Crystal  Symmetry  System  Theory  Remark  Result  observed
RbMgAgTe2  -  film, in (100) orientation,, about 9 Å thick, with S for the outermost Te  HSE06 hybrid DFT  -  calculated minimum direct band gap 1.984 eV  -
Ni2AsPO8  Imm2, No. 44  -  r2SCAN meta-GGA  -  E_f -1.39 eV per atom  -
AuRhO2(10-10) surface  P6_3/mmc, No. 194  13.3 Å film  HISS+SOC  doubtful: it includes the strain energy of another functional's geometry  surface formation energy 1.26 J m⁻²  -
PtAu8Ag6(10-11) surface  R-3, No. 148  11.7 Å film  GGA-PBEsol  -  workfunction 4.67 eV  -
Sc6GeS5  C2/m, No. 12  -  GGA-PBEsol  -  lowest zone-center optical phonon frequency (negative if imaginary) 128.5 cm^-1  -
Ta6VFe  I4/mmm, No. 139  -  r2SCAN meta-GGA  -  cell length a 4.493 Å; c-axis length 13.00 Å; crystal density 15.09 g/cm³; ⟨dNN⟩ 2.735 Å; shortest nearest-neighbor distance 2.709 Å  -
alpha-iron disilicide(001) surface  -  5.1 Å film  optB88-vdW  doubtful: it includes the strain energy of another functional's geometry  surface formation energy 2.13 J m⁻²  -
Cd2HgZn2Se5  R3m  (11-20) surface, 6.3 Å film  DFT-LDA  -  electron affinity 4.37 eV  -
SrCoGe2  R-3m, No. 166  -  vdW-DF-cx  -  net magnetization 0.09 Bohr magnetons per atom  -
V2Mn3CoSi2  R3m, No. 160  -  r2SCAN meta-GGA  -  cell length a 3.958 Å; c-axis length 19.38 Å  -
Lu2AlNbO7  Cm, No. 8  neutral Lu vacancy defect, 33-atom cell  HSE06 hybrid DFT  -  calculated largest spacing between adjacent energy levels near the Fermi level 3.056 eV; calculated HOMO-LUMO gap 2.146 eV; maximum local spin moment 0.776 μB  -
Rh2InSn  -  film, in (100) orientation,, about 9 Å thick ({110} on the underlying cubic axes), with Ga for the outermost In  vdW-DF3-opt1  -  near-Fermi-level density of states (DOS, window half-width ≈ 0.2 eV) 0.592 states/eV per atom  -
Sr2ScPt4Zn3  P-4m2  neutral Sc vacancy, 40-atom cell  r2SCAN meta-GGA  -  near-Fermi-level density of states (DOS, window half-width ≈ 0.4 eV) 0.367 states/eV per atom  -
epsilon-indium monoselenide  P-6m2, No. 187  -  PBE0  -  calculated largest spacing between adjacent energy levels near the Fermi level 1.798 eV; calculated HOMO-LUMO gap 1.798 eV  band gap 1.31 eV (4 K, near-band-edge photoluminescence peak)
InGa3P3Sb  P3m1, No. 156  Ga-site Zn (next to 1 P and 3 Sb), 1 in 12  HSE12s  doubtful  total spin moment per cell 0.000 μB; maximum local spin moment 0.000 μB  -
Zr6AuSn  Pm-3, No. 200  -  AM05  -  near-Fermi-level density of states (DOS, window half-width ≈ 0.4 eV) 0.878 states/eV per atom  -
W3Rh5  Amm2, No. 38  neutral W vacancy defect (site 3 of 3), 32-atom cell, Rh-rich  mBEEF  doubtful: it includes the strain energy of another functional's geometry  E_form 1.78 eV  -
Rh2Co3(10-11) surface  R-3m, No. 166  8.9 Å film  MS-PBEl  -  near-Fermi-level density of states (DOS, window half-width ≈ 0.2 eV) 1.030 states/eV per atom; spin polarization near EF -35.31 %; maximum local spin moment 2.115 μB  -
Hf12Zn11CoN4  R3m, No. 160  -  r2SCAN meta-GGA  doubtful: the average over energy may be far from the value at the Fermi level itself, and can even change the other way  near-Fermi-level density of states (DOS, window half-width ≈ 0.4 eV) 0.535 states/eV per atom  -
NiCu2Al  P4/mmm  In substituting for Al, 1 in 8  r2SCAN meta-GGA  -  substitution energy 1.23 eV  -
BaPtGa  P213  -  BEEF-vdW  -  near-Fermi-level density of states (DOS, window half-width ≈ 0.4 eV) 0.615 states/eV per atom  -
BaPd2Bi3  R-3m, No. 166  -  r2SCAN meta-GGA  -  cell length a 8.780 Å; c-axis length 16.54 Å  -
CaOCl  C2/m, No. 12  atomically thin sheet, 1 layer  MACE-MPA-0+D3(BJ) (machine-learned potential)  -  cleavage energy Ecl 0.23 J m⁻²  -
Ti3VTe8  R-3m, No. 166  atomically thin sheet, 2 layers  HSE06+D3(BJ)  doubtful: the cells may be in different spin or electronic states, so their differences needn't come from the stated change  spin polarization near EF 14.15 %; maximum local spin moment 1.986 μB  -